Computed values

According to Boltzmann equation in PET-MAD, on a structure that the potential relaxed and DFT didn't, HfSnO$_{4}$ [Cmmm, #65] (temperature: 300, grain: 20) has an off-diagonal fraction κ$_{OD}$/κ$_{L}$ at 300 K (phonon Boltzmann transport, MLFF) of 0.68 %, a MLIP-BTE ratio of four-phonon to total scattering for heat-conducting modes at T = 300 K of 3.6 %, a phonon mean free path at which the normalized cumulative κ$_{L}$ reaches 0.5 (BTE with an MLFF, T = 300 K) of 69.4 nm, a BTE-calculated a-axis lattice thermal conductivity κ$_{L}$ at T = 300 K using a machine learning potential (MLP) of 24.71 W m⁻¹ K⁻¹, a lattice thermal conductivity along the b axis at 300 K from the Boltzmann transport equation with a machine-learning potential of 26.64 W m⁻¹ K⁻¹ and a κ$_{L}$,c(300 K) from MLIP + phonon BTE of 44.54 W m⁻¹ K⁻¹.
At the Boltzmann equation in PET-MAD, on a structure that the potential relaxed and DFT didn't level, Be$_{3}$Sc$_{2}$Th$_{3}$O$_{12}$ [Ia$\bar{3}$d, #230] (temperature: 300) shows an off-diagonal fraction κ$_{OD}$/κ$_{L}$ at 300 K (phonon Boltzmann transport, MLFF) of 10.67 %, a MLIP-BTE ratio of four-phonon to total scattering for heat-conducting modes at T = 300 K of 2.8 %, a phonon mean free path at which the normalized cumulative κ$_{L}$ reaches 0.5 (BTE with an MLFF, T = 300 K) of 247.9 nm, a BTE-calculated a-axis lattice thermal conductivity κ$_{L}$ at T = 300 K using a machine learning potential (MLP) of 7.59 W m⁻¹ K⁻¹, a lattice thermal conductivity along the b axis at 300 K from the Boltzmann transport equation with a machine-learning potential of 7.59 W m⁻¹ K⁻¹ and a κ$_{L}$,c(300 K) from MLIP + phonon BTE of 7.59 W m⁻¹ K⁻¹.
According to Boltzmann equation in PET-MAD, on a structure that the potential relaxed and DFT didn't, NaTlS [Pnma, #62] (temperature: 300) has an off-diagonal fraction κ$_{OD}$/κ$_{L}$ at 300 K (phonon Boltzmann transport, MLFF) of 31.94 %, a MLIP-BTE ratio of four-phonon to total scattering for heat-conducting modes at T = 300 K of 16.6 %, a phonon mean free path at which the normalized cumulative κ$_{L}$ reaches 0.5 (BTE with an MLFF, T = 300 K) of 5.1 nm, a BTE-calculated a-axis lattice thermal conductivity κ$_{L}$ at T = 300 K using a machine learning potential (MLP) of 0.83 W m⁻¹ K⁻¹, a lattice thermal conductivity along the b axis at 300 K from the Boltzmann transport equation with a machine-learning potential of 0.83 W m⁻¹ K⁻¹ and a κ$_{L}$,c(300 K) from MLIP + phonon BTE of 0.76 W m⁻¹ K⁻¹.
According to Boltzmann equation in PET-MAD, on a structure that the potential relaxed and DFT didn't, CaTaNbO$_{4}$ [Pmm2, #25] (temperature: 300) has an off-diagonal fraction κ$_{OD}$/κ$_{L}$ at 300 K (phonon Boltzmann transport, MLFF) of 1.00 %, a MLIP-BTE ratio of four-phonon to total scattering for heat-conducting modes at T = 300 K of 3.0 %, a phonon mean free path at which the normalized cumulative κ$_{L}$ reaches 0.5 (BTE with an MLFF, T = 300 K) of 50.6 nm, a BTE-calculated a-axis lattice thermal conductivity κ$_{L}$ at T = 300 K using a machine learning potential (MLP) of 29.72 W m⁻¹ K⁻¹, a lattice thermal conductivity along the b axis at 300 K from the Boltzmann transport equation with a machine-learning potential of 5.23 W m⁻¹ K⁻¹ and a κ$_{L}$,c(300 K) from MLIP + phonon BTE of 20.64 W m⁻¹ K⁻¹.
According to Boltzmann equation in PET-MAD, on a structure that the potential relaxed and DFT didn't, TlF$_{3}$ [Pnma, #62] (temperature: 300) has an off-diagonal fraction κ$_{OD}$/κ$_{L}$ at 300 K (phonon Boltzmann transport, MLFF) of 17.41 %, a MLIP-BTE ratio of four-phonon to total scattering for heat-conducting modes at T = 300 K of 8.2 %, a phonon mean free path at which the normalized cumulative κ$_{L}$ reaches 0.5 (BTE with an MLFF, T = 300 K) of 7.7 nm, a BTE-calculated a-axis lattice thermal conductivity κ$_{L}$ at T = 300 K using a machine learning potential (MLP) of 3.02 W m⁻¹ K⁻¹, a lattice thermal conductivity along the b axis at 300 K from the Boltzmann transport equation with a machine-learning potential of 2.09 W m⁻¹ K⁻¹ and a κ$_{L}$,c(300 K) from MLIP + phonon BTE of 2.10 W m⁻¹ K⁻¹.
At the Boltzmann equation in PET-MAD, on a structure that the potential relaxed and DFT didn't level, ZrW$_{2}$N$_{4}$ [P2$_{1}$2$_{1}$2$_{1}$, #19] (temperature: 300) shows an off-diagonal fraction κ$_{OD}$/κ$_{L}$ at 300 K (phonon Boltzmann transport, MLFF) of 0.44 %, a MLIP-BTE ratio of four-phonon to total scattering for heat-conducting modes at T = 300 K of 2.1 %, a phonon mean free path at which the normalized cumulative κ$_{L}$ reaches 0.5 (BTE with an MLFF, T = 300 K) of 119.2 nm, a BTE-calculated a-axis lattice thermal conductivity κ$_{L}$ at T = 300 K using a machine learning potential (MLP) of 52.11 W m⁻¹ K⁻¹, a lattice thermal conductivity along the b axis at 300 K from the Boltzmann transport equation with a machine-learning potential of 49.49 W m⁻¹ K⁻¹ and a κ$_{L}$,c(300 K) from MLIP + phonon BTE of 24.96 W m⁻¹ K⁻¹.
At the Boltzmann equation in PET-MAD, on a structure that the potential relaxed and DFT didn't level, Cs$_{2}$NaGaOS$_{2}$ [P2$_{1}$/c, #14] (temperature: 300) shows an off-diagonal fraction κ$_{OD}$/κ$_{L}$ at 300 K (phonon Boltzmann transport, MLFF) of 38.91 %, a MLIP-BTE ratio of four-phonon to total scattering for heat-conducting modes at T = 300 K of 10.5 %, a phonon mean free path at which the normalized cumulative κ$_{L}$ reaches 0.5 (BTE with an MLFF, T = 300 K) of 7.6 nm, a BTE-calculated a-axis lattice thermal conductivity κ$_{L}$ at T = 300 K using a machine learning potential (MLP) of 0.31 W m⁻¹ K⁻¹, a lattice thermal conductivity along the b axis at 300 K from the Boltzmann transport equation with a machine-learning potential of 0.47 W m⁻¹ K⁻¹ and a κ$_{L}$,c(300 K) from MLIP + phonon BTE of 0.55 W m⁻¹ K⁻¹.
According to Boltzmann equation in PET-MAD, on a structure that the potential relaxed and DFT didn't, ZnWN2 [P63/mmc] (temperature: 300) has an off-diagonal fraction κ$_{OD}$/κ$_{L}$ at 300 K (phonon Boltzmann transport, MLFF) of 0.41 %, a MLIP-BTE ratio of four-phonon to total scattering for heat-conducting modes at T = 300 K of 6.0 %, a phonon mean free path at which the normalized cumulative κ$_{L}$ reaches 0.5 (BTE with an MLFF, T = 300 K) of 119.1 nm, a BTE-calculated a-axis lattice thermal conductivity κ$_{L}$ at T = 300 K using a machine learning potential (MLP) of 71.38 W m⁻¹ K⁻¹, a lattice thermal conductivity along the b axis at 300 K from the Boltzmann transport equation with a machine-learning potential of 71.38 W m⁻¹ K⁻¹ and a κ$_{L}$,c(300 K) from MLIP + phonon BTE of 45.21 W m⁻¹ K⁻¹.
According to Boltzmann equation in PET-MAD, on a structure that the potential relaxed and DFT didn't, BaLaCuTe$_{3}$ [Pnma, #62] (temperature: 300) has an off-diagonal fraction κ$_{OD}$/κ$_{L}$ at 300 K (phonon Boltzmann transport, MLFF) of 15.22 %, a MLIP-BTE ratio of four-phonon to total scattering for heat-conducting modes at T = 300 K of 9.2 %, a phonon mean free path at which the normalized cumulative κ$_{L}$ reaches 0.5 (BTE with an MLFF, T = 300 K) of 12.5 nm, a BTE-calculated a-axis lattice thermal conductivity κ$_{L}$ at T = 300 K using a machine learning potential (MLP) of 0.77 W m⁻¹ K⁻¹, a lattice thermal conductivity along the b axis at 300 K from the Boltzmann transport equation with a machine-learning potential of 1.53 W m⁻¹ K⁻¹ and a κ$_{L}$,c(300 K) from MLIP + phonon BTE of 0.60 W m⁻¹ K⁻¹.
According to Boltzmann equation in PET-MAD, on a structure that the potential relaxed and DFT didn't, KBa$_{2}$AlTe$_{4}$ [P$\bar{4}$2$_{1}$c, #114] (temperature: 300) has an off-diagonal fraction κ$_{OD}$/κ$_{L}$ at 300 K (phonon Boltzmann transport, MLFF) of 25.00 %, a MLIP-BTE ratio of four-phonon to total scattering for heat-conducting modes at T = 300 K of 19.0 %, a phonon mean free path at which the normalized cumulative κ$_{L}$ reaches 0.5 (BTE with an MLFF, T = 300 K) of 7.0 nm, a BTE-calculated a-axis lattice thermal conductivity κ$_{L}$ at T = 300 K using a machine learning potential (MLP) of 0.70 W m⁻¹ K⁻¹, a lattice thermal conductivity along the b axis at 300 K from the Boltzmann transport equation with a machine-learning potential of 0.70 W m⁻¹ K⁻¹ and a κ$_{L}$,c(300 K) from MLIP + phonon BTE of 0.32 W m⁻¹ K⁻¹.
At the Boltzmann equation in PET-MAD, on a structure that the potential relaxed and DFT didn't level, TiGe$_{2}$O$_{6}$ [P4$_{2}$/mnm, #136] (temperature: 300) shows an off-diagonal fraction κ$_{OD}$/κ$_{L}$ at 300 K (phonon Boltzmann transport, MLFF) of 3.79 %, a MLIP-BTE ratio of four-phonon to total scattering for heat-conducting modes at T = 300 K of 4.2 %, a phonon mean free path at which the normalized cumulative κ$_{L}$ reaches 0.5 (BTE with an MLFF, T = 300 K) of 49.7 nm, a BTE-calculated a-axis lattice thermal conductivity κ$_{L}$ at T = 300 K using a machine learning potential (MLP) of 17.70 W m⁻¹ K⁻¹, a lattice thermal conductivity along the b axis at 300 K from the Boltzmann transport equation with a machine-learning potential of 17.70 W m⁻¹ K⁻¹ and a κ$_{L}$,c(300 K) from MLIP + phonon BTE of 23.63 W m⁻¹ K⁻¹.
At the Boltzmann equation in PET-MAD, on a structure that the potential relaxed and DFT didn't level, RbSr$_{2}$I$_{5}$ [Cmcm, #63] (temperature: 300) shows an off-diagonal fraction κ$_{OD}$/κ$_{L}$ at 300 K (phonon Boltzmann transport, MLFF) of 19.00 %, a MLIP-BTE ratio of four-phonon to total scattering for heat-conducting modes at T = 300 K of 17.7 %, a phonon mean free path at which the normalized cumulative κ$_{L}$ reaches 0.5 (BTE with an MLFF, T = 300 K) of 7.9 nm, a BTE-calculated a-axis lattice thermal conductivity κ$_{L}$ at T = 300 K using a machine learning potential (MLP) of 0.74 W m⁻¹ K⁻¹, a lattice thermal conductivity along the b axis at 300 K from the Boltzmann transport equation with a machine-learning potential of 0.21 W m⁻¹ K⁻¹ and a κ$_{L}$,c(300 K) from MLIP + phonon BTE of 0.37 W m⁻¹ K⁻¹.
According to Boltzmann equation in PET-MAD, on a structure that the potential relaxed and DFT didn't, LuAsO$_{4}$ [I4$_{1}$/amd, #141] (temperature: 300) has an off-diagonal fraction κ$_{OD}$/κ$_{L}$ at 300 K (phonon Boltzmann transport, MLFF) of 2.91 %, a MLIP-BTE ratio of four-phonon to total scattering for heat-conducting modes at T = 300 K of 4.3 %, a phonon mean free path at which the normalized cumulative κ$_{L}$ reaches 0.5 (BTE with an MLFF, T = 300 K) of 48.1 nm, a BTE-calculated a-axis lattice thermal conductivity κ$_{L}$ at T = 300 K using a machine learning potential (MLP) of 8.26 W m⁻¹ K⁻¹, a lattice thermal conductivity along the b axis at 300 K from the Boltzmann transport equation with a machine-learning potential of 8.26 W m⁻¹ K⁻¹ and a κ$_{L}$,c(300 K) from MLIP + phonon BTE of 12.22 W m⁻¹ K⁻¹.
According to Boltzmann equation in PET-MAD, on a structure that the potential relaxed and DFT didn't, ordered Sr$_{2.5}$Ca$_{0.5}$As$_{2}$ [Fdd2, #43] (temperature: 300) has an off-diagonal fraction κ$_{OD}$/κ$_{L}$ at 300 K (phonon Boltzmann transport, MLFF) of 32.63 %, a MLIP-BTE ratio of four-phonon to total scattering for heat-conducting modes at T = 300 K of 6.2 %, a phonon mean free path at which the normalized cumulative κ$_{L}$ reaches 0.5 (BTE with an MLFF, T = 300 K) of 22.7 nm, a BTE-calculated a-axis lattice thermal conductivity κ$_{L}$ at T = 300 K using a machine learning potential (MLP) of 1.02 W m⁻¹ K⁻¹, a lattice thermal conductivity along the b axis at 300 K from the Boltzmann transport equation with a machine-learning potential of 0.98 W m⁻¹ K⁻¹ and a κ$_{L}$,c(300 K) from MLIP + phonon BTE of 0.85 W m⁻¹ K⁻¹.
At the Boltzmann equation in PET-MAD, on a structure that the potential relaxed and DFT didn't level, Mg$_{2}$BeTa$_{6}$O$_{11}$ [P3m1, #156] (temperature: 300) shows an off-diagonal fraction κ$_{OD}$/κ$_{L}$ at 300 K (phonon Boltzmann transport, MLFF) of 3.47 %, a MLIP-BTE ratio of four-phonon to total scattering for heat-conducting modes at T = 300 K of 2.2 %, a phonon mean free path at which the normalized cumulative κ$_{L}$ reaches 0.5 (BTE with an MLFF, T = 300 K) of 34.3 nm, a BTE-calculated a-axis lattice thermal conductivity κ$_{L}$ at T = 300 K using a machine learning potential (MLP) of 6.03 W m⁻¹ K⁻¹, a lattice thermal conductivity along the b axis at 300 K from the Boltzmann transport equation with a machine-learning potential of 6.03 W m⁻¹ K⁻¹ and a κ$_{L}$,c(300 K) from MLIP + phonon BTE of 4.82 W m⁻¹ K⁻¹.
According to Boltzmann equation in PET-OMat, on a structure that the potential relaxed and DFT didn't, Sm$_{3}$O$_{3}$(PO$_{4}$) [C2/m, #12] (temperature: 300) has an off-diagonal fraction κ$_{OD}$/κ$_{L}$ at 300 K (phonon Boltzmann transport, MLFF) of 19.59 %, a MLIP-BTE ratio of four-phonon to total scattering for heat-conducting modes at T = 300 K of 8.1 %, a phonon mean free path at which the normalized cumulative κ$_{L}$ reaches 0.5 (BTE with an MLFF, T = 300 K) of 41.5 nm, a BTE-calculated a-axis lattice thermal conductivity κ$_{L}$ at T = 300 K using a machine learning potential (MLP) of 2.72 W m⁻¹ K⁻¹, a lattice thermal conductivity along the b axis at 300 K from the Boltzmann transport equation with a machine-learning potential of 1.70 W m⁻¹ K⁻¹ and a κ$_{L}$,c(300 K) from MLIP + phonon BTE of 2.72 W m⁻¹ K⁻¹.
According to Boltzmann equation in PET-MAD, on a structure that the potential relaxed and DFT didn't, ZnAlAsSe [R3m, #160] (temperature: 300, grain: 20) has an off-diagonal fraction κ$_{OD}$/κ$_{L}$ at 300 K (phonon Boltzmann transport, MLFF) of 0.41 %, a MLIP-BTE ratio of four-phonon to total scattering for heat-conducting modes at T = 300 K of 12.2 %, a phonon mean free path at which the normalized cumulative κ$_{L}$ reaches 0.5 (BTE with an MLFF, T = 300 K) of 101.0 nm, a BTE-calculated a-axis lattice thermal conductivity κ$_{L}$ at T = 300 K using a machine learning potential (MLP) of 19.26 W m⁻¹ K⁻¹, a lattice thermal conductivity along the b axis at 300 K from the Boltzmann transport equation with a machine-learning potential of 19.26 W m⁻¹ K⁻¹ and a κ$_{L}$,c(300 K) from MLIP + phonon BTE of 17.04 W m⁻¹ K⁻¹.
At the Boltzmann equation in PET-OMat, on a structure that the potential relaxed and DFT didn't level, Mn2In2O7 [Fd-3m] (temperature: 300) shows an off-diagonal fraction κ$_{OD}$/κ$_{L}$ at 300 K (phonon Boltzmann transport, MLFF) of 23.23 %, a MLIP-BTE ratio of four-phonon to total scattering for heat-conducting modes at T = 300 K of 9.9 %, a phonon mean free path at which the normalized cumulative κ$_{L}$ reaches 0.5 (BTE with an MLFF, T = 300 K) of 19.1 nm, a BTE-calculated a-axis lattice thermal conductivity κ$_{L}$ at T = 300 K using a machine learning potential (MLP) of 3.45 W m⁻¹ K⁻¹, a lattice thermal conductivity along the b axis at 300 K from the Boltzmann transport equation with a machine-learning potential of 3.45 W m⁻¹ K⁻¹ and a κ$_{L}$,c(300 K) from MLIP + phonon BTE of 3.45 W m⁻¹ K⁻¹.
According to Boltzmann equation in PET-MAD, on a structure that the potential relaxed and DFT didn't, BaCo$_{2}$O$_{4}$ [P2$_{1}$/m, #11] (temperature: 300) has an off-diagonal fraction κ$_{OD}$/κ$_{L}$ at 300 K (phonon Boltzmann transport, MLFF) of 2.00 %, a MLIP-BTE ratio of four-phonon to total scattering for heat-conducting modes at T = 300 K of 4.0 %, a phonon mean free path at which the normalized cumulative κ$_{L}$ reaches 0.5 (BTE with an MLFF, T = 300 K) of 26.7 nm, a BTE-calculated a-axis lattice thermal conductivity κ$_{L}$ at T = 300 K using a machine learning potential (MLP) of 28.54 W m⁻¹ K⁻¹, a lattice thermal conductivity along the b axis at 300 K from the Boltzmann transport equation with a machine-learning potential of 31.61 W m⁻¹ K⁻¹ and a κ$_{L}$,c(300 K) from MLIP + phonon BTE of 6.90 W m⁻¹ K⁻¹.
At the Boltzmann equation in PET-MAD, on a structure that the potential relaxed and DFT didn't level, VIrSn [F-43m] (temperature: 300, grain: 50) shows an off-diagonal fraction κ$_{OD}$/κ$_{L}$ at 300 K (phonon Boltzmann transport, MLFF) of 0.87 %, a MLIP-BTE ratio of four-phonon to total scattering for heat-conducting modes at T = 300 K of 11.8 %, a phonon mean free path at which the normalized cumulative κ$_{L}$ reaches 0.5 (BTE with an MLFF, T = 300 K) of 55.0 nm, a BTE-calculated a-axis lattice thermal conductivity κ$_{L}$ at T = 300 K using a machine learning potential (MLP) of 10.24 W m⁻¹ K⁻¹, a lattice thermal conductivity along the b axis at 300 K from the Boltzmann transport equation with a machine-learning potential of 10.24 W m⁻¹ K⁻¹ and a κ$_{L}$,c(300 K) from MLIP + phonon BTE of 10.24 W m⁻¹ K⁻¹.
At the Boltzmann equation in PET-MAD, on a structure that the potential relaxed and DFT didn't level, BaRu$_{3}$PtAs$_{12}$ [R$\bar{3}$, #148] (temperature: 300, grain: 50) shows an off-diagonal fraction κ$_{OD}$/κ$_{L}$ at 300 K (phonon Boltzmann transport, MLFF) of 2.12 %, a MLIP-BTE ratio of four-phonon to total scattering for heat-conducting modes at T = 300 K of 3.8 %, a phonon mean free path at which the normalized cumulative κ$_{L}$ reaches 0.5 (BTE with an MLFF, T = 300 K) of 127.9 nm, a BTE-calculated a-axis lattice thermal conductivity κ$_{L}$ at T = 300 K using a machine learning potential (MLP) of 10.95 W m⁻¹ K⁻¹, a lattice thermal conductivity along the b axis at 300 K from the Boltzmann transport equation with a machine-learning potential of 10.95 W m⁻¹ K⁻¹ and a κ$_{L}$,c(300 K) from MLIP + phonon BTE of 11.94 W m⁻¹ K⁻¹.
According to Boltzmann equation in PET-MAD, on a structure that the potential relaxed and DFT didn't, PbGa$_{2}$O$_{4}$ [Ama2, #40] (temperature: 300) has an off-diagonal fraction κ$_{OD}$/κ$_{L}$ at 300 K (phonon Boltzmann transport, MLFF) of 15.99 %, a MLIP-BTE ratio of four-phonon to total scattering for heat-conducting modes at T = 300 K of 17.8 %, a phonon mean free path at which the normalized cumulative κ$_{L}$ reaches 0.5 (BTE with an MLFF, T = 300 K) of 7.7 nm, a BTE-calculated a-axis lattice thermal conductivity κ$_{L}$ at T = 300 K using a machine learning potential (MLP) of 2.22 W m⁻¹ K⁻¹, a lattice thermal conductivity along the b axis at 300 K from the Boltzmann transport equation with a machine-learning potential of 1.46 W m⁻¹ K⁻¹ and a κ$_{L}$,c(300 K) from MLIP + phonon BTE of 1.85 W m⁻¹ K⁻¹.
According to Boltzmann equation in PET-MAD, on a structure that the potential relaxed and DFT didn't, zinc-blende ZnS [F$\bar{4}$3m, #216] (temperature: 300) has an off-diagonal fraction κ$_{OD}$/κ$_{L}$ at 300 K (phonon Boltzmann transport, MLFF) of 1.16 %, a MLIP-BTE ratio of four-phonon to total scattering for heat-conducting modes at T = 300 K of 23.0 %, a phonon mean free path at which the normalized cumulative κ$_{L}$ reaches 0.5 (BTE with an MLFF, T = 300 K) of 424.9 nm, a BTE-calculated a-axis lattice thermal conductivity κ$_{L}$ at T = 300 K using a machine learning potential (MLP) of 44.64 W m⁻¹ K⁻¹, a lattice thermal conductivity along the b axis at 300 K from the Boltzmann transport equation with a machine-learning potential of 44.64 W m⁻¹ K⁻¹ and a κ$_{L}$,c(300 K) from MLIP + phonon BTE of 44.64 W m⁻¹ K⁻¹. As measured, it has a thermal conductivity of 18.6 W/(m K) (polycrystal, 99.99% dense, 300 K, steady-state longitudinal heat flow) and a thermal conductivity of 0.264 W/(cm K), or 26.4 W/(m K) (zincblende, 273 K).
According to Boltzmann equation in PET-MAD, on a structure that the potential relaxed and DFT didn't, ordered In$_{0.25}$Ga$_{0.75}$N [I$\bar{4}$2m, #121] (temperature: 300) has an off-diagonal fraction κ$_{OD}$/κ$_{L}$ at 300 K (phonon Boltzmann transport, MLFF) of 0.17 %, a MLIP-BTE ratio of four-phonon to total scattering for heat-conducting modes at T = 300 K of 4.7 %, a phonon mean free path at which the normalized cumulative κ$_{L}$ reaches 0.5 (BTE with an MLFF, T = 300 K) of 233.6 nm, a BTE-calculated a-axis lattice thermal conductivity κ$_{L}$ at T = 300 K using a machine learning potential (MLP) of 80.92 W m⁻¹ K⁻¹, a lattice thermal conductivity along the b axis at 300 K from the Boltzmann transport equation with a machine-learning potential of 80.92 W m⁻¹ K⁻¹ and a κ$_{L}$,c(300 K) from MLIP + phonon BTE of 74.52 W m⁻¹ K⁻¹. When In0.25Ga0.75N (alloy, P63mc) is measured, the thermal conductivity is 2.8 W/(m K) (film, 608 nm, 295 K, time-domain thermoreflectance).